First-principles data

omega-phase hafnium metal was studied in AM05, where its DOS near EF (about ±0.2 eV) equals 0.810 states/eV per atom, its average band velocity magnitude at EF equals 3.665 10⁵ m/s, its VRH shear modulus G equals 65.87 GPa, its Hill Young's modulus EH equals 166.0 GPa, its elastic stiffness coefficient c11 equals 211.6 GPa and its elastic stiffness coefficient c12 equals 80.20 GPa. Experimentally, Hf (alpha, hcp, P63/mmc) has a Young's modulus of 137 GPa (293 K). Experimentally, Hf (hcp, P63/mmc) has a shear modulus of 56 GPa.
delafossite silver indium oxide (space group R3̄m) (8 GPa) was studied in DFT (LDA), where its calculated energy gap equals 0.4 eV. Experiment gives AgInO2 (α, delafossite, R-3m) at ambient pressure a band gap of 1.9 eV.
Within PW91, In2PSb (space group R-3m) is found to have a DOS near EF (about ±0.2 eV) of 0.458 states/eV per atom, an average band velocity magnitude at EF of 8.131 10⁵ m/s, a Drude plasma energy ħω_p averaged over directions of 6.538 eV, a Drude plasma frequency for light polarized in the basal plane of 6.701 eV, a bare c-axis plasma frequency ωp,c of 6.198 eV and an orientationally averaged ρλ figure of merit of 11.28 10⁻¹⁶ Ω m².
Within DFT (PBEsol), aluminium thiophosphate (AlPS₄) (space group I4̄) is found to have an elastic stiffness coefficient c13 of 23.31 GPa, an elastic stiffness coefficient c33 of 40.77 GPa, an elastic stiffness coefficient c44 of 26.89 GPa, a ν_VRH of 0.226, a longitudinal sound speed in the polycrystalline material of 4.438 km s⁻¹ and an isotropic aggregate VS of 2.640 km s⁻¹.
Ir1 Mo3 (space group P6̄m2) was studied in PET-OMat-S (machine-learned potential), where its mean atomic volume equals 16 A^3/atom.
Within DFT (PBEsol), ordered CdTe₀.₇₅Se₀.₂₅ (space group P4̄3m) is found to have an isotropic aggregate VS of 1.573 km s⁻¹ and a Debye characteristic temperature from elastic data of 164.8 K.
zincite (zinc monoxide) (-1.5% (0001) biaxial strain) was studied in DFT (PBEsol), where its length of lattice vector a equals 3.183 Å, its length of lattice vector c equals 5.294 Å, its volumetric mass density equals 5.818 g/cm³, its mean distance to the closest neighbouring atom equals 1.960 Å, its shortest bond length from O to its first coordination sphere equals 1.960 Å and its longest center-to-vertex distance in the O coordination polyhedron equals 1.964 Å. In the lab, unstrained ZnO (wurtzite, P63mc) shows a = 3.24, c = 5.18 Å. In the lab, unstrained ZnO (zincite, P63mc) shows a density of 5.68 g/cm³ (specific gravity).
C1 Si3 (space group P3m1) was studied in DFT (PBEsol) (remark: without LO-TO splitting), where its maximum zone-center phonon frequency (no LO-TO splitting) equals 766 cm-1.
Within PBE0@PBE, sodium antimony hexafluoride (NaSbF₆) (space group Fm3̄m) (3 GPa) is found to have a calculated energy gap of 8.6 eV.
Within DFT (LDA), antifluorite dilithium telluride (space group Fm3̄m) is found to have a calculated lowest direct bandgap of 3.098 eV.
Within DFT (LDA), D022 TiAl3 (space group I4/mmm) (remark: without LO-TO splitting) is found to have a maximum zone-center phonon frequency (no LO-TO splitting) of 358 cm-1.
Within DFT (PBEsol), antifluorite Li2S (space group Fm-3m) (+2.4% biaxial strain in the (111) plane) is found to have a calculated energy gap of 3.2 eV.
Re3Ga (space group Pm-3n) was studied in PET-OMAD-S (machine-learned potential), where its heat of formation equals 0.2 eV per atom.
Within DFT (PBEsol), B1 Ga1 N1 P1 (space group P3m1) (+1.2% (0001) biaxial strain) is found to have a B0 of 153 GPa.
Within DFT (PBEsol), L12 TaCo₃ is found to have a mean atomic volume of 12 A^3/atom. When it is measured, the volume is 12.36 Å³/atom (diffraction).
Au1 Ge1 Sc1 (space group P6₃mc) was studied in DFT (PBEsol) (remark: doubtful), where its electron-phonon resistivity at 300 K equals 54 uOhm cm. In the lab, Au1 Ge1 Sc1 (P63mc) shows a resistivity of 60 μΩ cm (polycrystal, 300 K).
Within DFT (PBEsol), As1 Nb1 Si1 (space group P4/nmm) is found to have a mean atomic volume of 16 A^3/atom. Experimentally, As1 Nb1 Si1 (P4/nmm) has a volume of 16.04 Å³/atom (diffraction).
C1 N1 Na1 O1 (space group R3m) was studied in hybrid DFT (HSE06), where its calculated lowest direct bandgap equals 6.171 eV.
Within DFT (PBEsol), B2 YZn (space group Pm-3m) (remark: doubtful) is found to have an electron-phonon resistivity at 300 K of 65 uOhm cm. As measured, YZn (Pm-3m) has a resistivity of 30 μΩ cm (β' (ordered beta-brass type), single crystal, 298 K, approximate value).
Within DFT (r2SCAN), MoSi2-type Ti₂Pd is found to have a softest optical mode frequency at q = 0 (negative if unstable) of 152.4 cm-1, a phonon-limited basal-plane resistivity at 300 K of 13.81 uOhm cm, a c-axis electron-phonon resistivity at 300 K of 19.98 uOhm cm, a λep of 0.296 and an electron mean free path λ (300 K) of 7.847 nm.
Within PET-MAD-S 1.6 (machine-learned potential), zinc-blende GaSb (space group F-43m) is found to have a mean atomic volume of 29 A^3/atom.
Se4 Sn1 Zr1 (space group I4̄) was studied in PET-OMAD-S (machine-learned potential), where its elastic stiffness coefficient c44 equals 8.91 GPa, its ν_VRH equals 0.334, its longitudinal sound speed in the polycrystalline material equals 1.857 km s⁻¹, its isotropic aggregate VS equals 0.927 km s⁻¹ and its Debye characteristic temperature from elastic data equals 99.30 K.
Within DFT (LDA), zinc aluminum selenide (ZnAl₂Se₄) (space group I4̄) is found to have a VRH shear modulus G of 27.91 GPa, a Hill Young's modulus EH of 70.00 GPa, an elastic stiffness coefficient c11 of 69.25 GPa, an elastic stiffness coefficient c12 of 34.26 GPa and an elastic stiffness coefficient c13 of 37.16 GPa.
Within DFT (LDA), B1 tantalum(IV) carbide (4 GPa) is found to have a DOS near EF (about ±0.2 eV) of 0.305 states/eV per atom and an average band velocity magnitude at EF of 9.745 10⁵ m/s.
Co2 Hf1 Si2 (space group I4/mmm) was studied in DFT (PBEsol), where its elastic stiffness coefficient c33 equals 356.7 GPa, its elastic stiffness coefficient c44 equals 120.6 GPa, its ν_VRH equals 0.266, its longitudinal sound speed in the polycrystalline material equals 6.309 km s⁻¹, its isotropic aggregate VS equals 3.561 km s⁻¹ and its Debye characteristic temperature from elastic data equals 502.0 K.
anti-CdCl2-type dicesium oxide (3 GPa) was studied in DFT (PBEsol), where its effective mass of electrons equals 0.33 m_0.
Within PBE0@PBE, AgNCO (space group R3m) (on the lattice of NaNCO) is found to have a calculated lowest direct bandgap of 4.122 eV.
K4HCl3 (space group Pm-3m) was studied in DFT (PBEsol), where its volumetric mass density equals 1.891 g/cm³, its mean distance to the closest neighbouring atom equals 3.071 Å, its length of lattice vector a equals 6.141 Å, its average distance d_avg from Cl to the 6 nearest atoms equals 3.071 Å and its average distance d_avg from H to the 6 nearest atoms equals 3.071 Å.
c-boron nitride was studied in PW91, where its directional harmonic mean hole mass ⟨1/mh*⟩⁻¹ equals 0.525 m_0.
Within DFT (PBEsol), half-Heusler lithium zinc arsenide is found to have a softest optical mode frequency at q = 0 (negative if unstable) of 182.5 cm-1, a Tr(κL)/3 at 300 K of 6.533 W m-1 K-1 and an isotropic average of the lattice thermal conductivity tensor at 300 K in the absence of isotopic disorder of 6.699 W m-1 K-1.
Al2 Ru3 Ti1 (space group P4/mmm) was studied in DFT (LDA) (remark: doubtful: it includes the strain energy of another functional's geometry), where its heat of formation equals -0.7 eV per atom.
D022 vanadium trialuminide (under uniaxial strain of -2.4% in the [110] direction) was studied in DFT (PBEsol), where its length of lattice vector a equals 3.696 Å, its length of lattice vector c equals 8.279 Å, its volumetric mass density equals 3.873 g/cm³, its mean distance to the closest neighbouring atom equals 2.580 Å, its shortest bond length from V to its first coordination sphere equals 2.580 Å and its longest center-to-vertex distance in the V coordination polyhedron equals 2.775 Å. In the lab, unstrained VAl3 (D022, I4/mmm) shows a = 3.78, c = 8.321 Å.